Computed values

YCaNaF6 (Imm2, No. 44) / r²SCAN / bulk modulus 78 GPa
MgAgF5 (C2/c, No. 15) / r²SCAN / magnetic moment 0.00 μB/atom
α-tin(II) selenide (Pnma, No. 62) / r²SCAN / volume 29.5 Å³/atom [experimental value: SnSe (Fm-3m): volume 27.27 Å³/atom (diffraction)]
Li4CoF7 (F-43m) / r²SCAN+U / theoretical band gap 2.52 eV
γ-cobalt(II) metavanadate / r²SCAN+U / volume 11.1 Å³/atom [experimental value: volume 11.04 Å³/atom (diffraction)]
ScSiB (P63/mmc), no spin / r²SCAN / shear modulus 115 GPa / Young's modulus 273 GPa
Fe3Na4O8 (R-3m, No. 166) / r²SCAN+U / theoretical band gap 0.43 eV
Fe5ZnO8 (F-43m, No. 216) / HSE / band gap by HSE06 0.64 eV